Calculated properties

LiNbO3-type ZnGeO$_{3}$ (R3c); DFT (PBEsol); static dielectric constant 18.9
In$_{4}$BAs$_{5}$ (R3m); hybrid DFT (HSE06); density of states within about 0.2 eV of the Fermi level 0.030 states/eV per atom
Al$_{2}$AuAgSe$_{4}$ (I-4), on the lattice of AgAuGa2Se4; hybrid DFT (HSE06); calculated smallest direct gap 1.639 eV
SrBeAsH (P3m1); DFT (LDA); calculated band gap 1.38 eV
MnAgGa (P63/mmc); DFT (PBEsol); density of states within about 0.2 eV of the Fermi level 0.602 states/eV per atom; spin polarisation near the Fermi level -43.61 %; largest spin moment on one atom 3.473 μB
Al3Ni2 (Immm), +1% biaxial strain in the (100) plane; DFT (LDA); calculated band gap 0.00 eV
CrLuY$_{2}$O (P4/mmm), at 15 GPa; MACE-MPA-0 (machine-learned potential); lowest optical phonon at the zone centre (negative if imaginary) 84.50 cm⁻¹
AlMgZr$_{8}$ (P4/m); DFT (r2SCAN) (remark: without LO-TO splitting); highest zone-center phonon frequency 273 cm-1
SnAlSc (Cmcm); hybrid DFT (HSE06); elastic Debye temperature 310.4 K
Ca4SiGe (R-3m); PET-OMAD-S (machine-learned potential); shear modulus (Hill average) 20.99 GPa; Young's modulus (Hill average) 53.20 GPa; elastic constant C11 64.83 GPa; elastic constant C12 23.03 GPa; elastic constant C13 26.56 GPa; elastic constant C33 61.18 GPa
Nb$_{4}$AsP$_{3}$ (Pmm2), -4.5% biaxial strain in the (001) plane; PET-MAD-S 1.6 (machine-learned potential) (remark: without LO-TO splitting); highest zone-center phonon frequency 408 cm-1
AlGa$_{7}$S$_{8}$ (P3m1), +0.5% uniaxial strain along [11-20]; DD-RSH-CAM; calculated band gap 2.49 eV
Al$_{2}$V$_{6}$Nb$_{3}$Ta (R3m); DFT (r2SCAN); volume 15.2 Å³/atom
SnPbSeTe (C2); optB86b-vdW; energy of mixing from Pb2SeTe and Sn2SeTe in the Pmm2 structure 2.120 meV/atom
Ga$_{4}$Co$_{3}$Mn (P4/mmm); PET-OMat-S (machine-learned potential); volume 12.3 Å³/atom
AlGaP$_{2}$ (Cm); DFT (r2SCAN); lowest optical phonon at the zone centre (negative if imaginary) 88.47 cm⁻¹; mean electronic relative permittivity 8.300; long-wavelength refractive index (mean over directions) 2.881
BeZn3Te4 (I-42m), -1% biaxial strain in the (001) plane; OFR2; energy relative to the unstrained cell 1.938 meV/atom; mean in-plane stress, positive in tension -0.799 GPa
NbBiO$_{4}$ (I4$_{1}$/a); HSE06+BSE; binding energy of the lowest direct exciton 0.327 eV; energy of the lowest bright exciton 4.014 eV; refractive index at 589 nm with excitons 2.611
delta′-Ti2N (I41/amd), -3% biaxial strain in the (100) plane; DFT (LDA); volume 11.6 Å³/atom; vs experiment: unstrained Ti2N (I41/amd): volume 12.58 Å³/atom (diffraction)
L21 VGaFe$_{2}$, -1.5% biaxial strain in the (001) plane; hybrid DFT (HSE06); calculated band gap 0.98 eV
Al$_{6}$AgCuTa$_{4}$ (C2/m); DFT (PBEsol); bulk modulus 154 GPa
CuPt$_{2}$Ir (Pmmm); DFT (PBEsol) (remark: without LO-TO splitting); highest zone-center phonon frequency 206 cm-1
Be$_{2}$TeS (P2/m); r2SCAN+D3(BJ); formation energy -0.70 eV/atom
AgPd$_{3}$Ta$_{2}$ (P4mm); DFT (PBEsol) (remark: doubtful: the cell is unstable against strain in DFT); elastic constant C11 229.5 GPa; elastic constant C12 246.9 GPa; elastic constant C13 160.1 GPa; elastic constant C33 349.3 GPa; elastic constant C44 89.62 GPa
wurtzite BeO, at 4 GPa; DFT (r2SCAN) (remark: without LO-TO splitting); highest zone-center phonon frequency 902 cm-1; vs experiment: BeO (bromellite, P63mc) at ambient pressure: highest zone-centre phonon 1097 cm⁻¹ (Raman)
RhRuTa$_{2}$ (Fm-3m); DFT (r2SCAN); density of states within about 0.2 eV of the Fermi level 1.379 states/eV per atom; mean Fermi velocity 3.366 10⁵ m/s
Ni$_{2}$TiAs$_{2}$ (P-3m1); PET-OMat-S (machine-learned potential); bulk modulus 133 GPa
InGa$_{3}$P$_{2}$Bi$_{2}$ (Pm); DFT (r2SCAN) (remark: without LO-TO splitting); highest zone-center phonon frequency 321 cm-1
In6NP4As (R3), -1% biaxial strain in the (0001) plane; GFN1-xTB (tight binding) (remark: without LO-TO splitting); highest zone-center phonon frequency 384 cm-1
SnGa$_{2}$S (I-42d); DFT (PBEsol); volume 24.7 Å³/atom
V$_{2}$MgBa$_{2}$O$_{8}$ (R-3m); DFT (r2SCAN); mean electron effective mass 1.96 m_e
NiCuMo$_{2}$ (Pmm2), on the lattice of Mo2IrNi; hybrid DFT (HSE06); density of states within about 0.2 eV of the Fermi level 0.481 states/eV per atom; mean Fermi velocity 4.586 10⁵ m/s